crystal; space group; system; theory; remark; result; measured
Bi₄Sb₂Te₉; -; neutral bismuth antisite on the tellurium site (next to 3 Bi) in a sheet, 30-atom supercell; r2SCAN+rVV10; doubtful; work function 5.4 eV; -
Ga2TeSe; Cm; -; PET-OMat-S+D3(BJ) (machine-learned potential); without LO-TO splitting; highest zone-center phonon 288 cm⁻¹; -
NbN (niobium nitride); I4₁md; (110) surface plane, 17.5 Å thin film; PBEsol; doubtful: it includes the strain energy of another functional's geometry; surface energy 3.1 J/m²; -
HfMoSi₂C₄; P3m1; neutral silicon vacancy defect (site 1 of 2), 32-atom supercell; PBEsol; -; density of states within about 0.4 eV of the Fermi level 0.369 states/eV per atom; -
RuO2; P42/mnm; -; PBEsol; -; formation energy -1.2 eV per atom; formation enthalpy -313.5 kJ/mol, or -1.083 eV/atom (298.15 K, solid-electrolyte emf with measured heat capacities)
Li2SrGeS4; I-42m; Ga substituting for Ge, under +0.8% of biaxial strain in the (001) plane, 1 in 4; LDA; -; "theoretical widest gap near the Fermi level 2.010 eV; theoretical gap between filled and empty levels 0.000 eV"; undoped Li2SrGeS4 (tetragonal, I-42m): band gap 3.75 eV
NiCu₄; C2/m; (100) surface plane, 3.6 Å thin film; PW91; doubtful; density of states within about 0.2 eV of the Fermi level 0.653 states/eV per atom; -
InAlAsSb; P2221; (110) surface, 4.4 Å film; PET-OMat-S (machine-learned potential); -; surface energy 0.4 J/m²; -
ordered Si₀.₅Ge₀.₅; P-3m1; neutral silicon antisite on the germanium site, 36-atom host supercell, Si-rich regime; LDA; doubtful: it includes the strain energy of another functional's geometry; formation energy 0.1 eV; -
RhPtCo₃Al₁₀; Pm; neutral aluminum vacancy defect (site 6 of 10), 30-atom supercell; PBEsol; -; "mean outward shift of the defect site's first shell of neighbours -0.071 Å; largest shift of a host atom 0.354 Å"; -
HfSTe; P3m1; sheet, 1 layer; LDA (VWN); -; density of states within about 0.2 eV of the Fermi level 0.246 states/eV per atom; -
Be9MgGa2; P-62m; -; PBE; doubtful: it includes the strain energy of another functional's geometry; formation energy 0.3 eV per atom; -
ZrSeTe; R3m; -; PBE; -; mean Fermi velocity 2.244 10⁵ m/s; -
cubic SrTiO3; Pm-3m; Ta substituting for Ti, 1 in 7; PBE+U; doubtful; "net spin moment of the cell 0.262 μB; largest spin moment on one atom 0.041 μB"; -
ordered MgS₀.₅Te₀.₅; P3m1; -; PBEsol; -; volume 28 Å³ per atom; -
NiCu₂; C2/m; (110) surface plane, 9.9 Å thin film; PBEsol; -; theoretical band gap 0.0 eV; -
ordered Sn₀.₅Si₀.₅Ge₂Pb; I-4; -; r2SCAN; -; formation energy 0.1 eV per atom; -
YScSi2O7; C2; Sb substituting for Si, 1 in 6; r2SCAN; -; "lattice constant a 6.769 Å; lattice constant b 8.769 Å; lattice constant c 4.756 Å; mean distance from the doped site to its 4 nearest neighbours 1.947 Å; change in volume per atom 2.900 %"; -
IrRu₂NiGe₂; P-4m2; -; PBEsol; doubtful: it includes the strain energy of another functional's geometry; formation energy 0.0 eV per atom; -
WSiC2; P3m1; B substituting for C (next to 3 Si and 1 W), 1 in 18; PBEsol; -; substitution energy 0.8 eV; -
ordered SnS₁.₄Se₀.₆; Cm; -; vdW-DF-cx; -; hole mass (harmonic mean over directions) 0.543 m_e; -
ordered GeS₀.₂₅Te₀.₇₅; Pm; -; rVV10; -; formation energy -0.2 eV per atom; -
Cd₂AsI; P3m1; 2D sheet, 1-layer; PBE+D3(BJ); -; theoretical smallest direct gap 0.343 eV; -
ZrO₂ (zirconia); -; (100)-oriented film, around 8 angstroms thick, outermost oxygen swapped out for sulfur; PBE; -; ionization energy 6.5 eV; -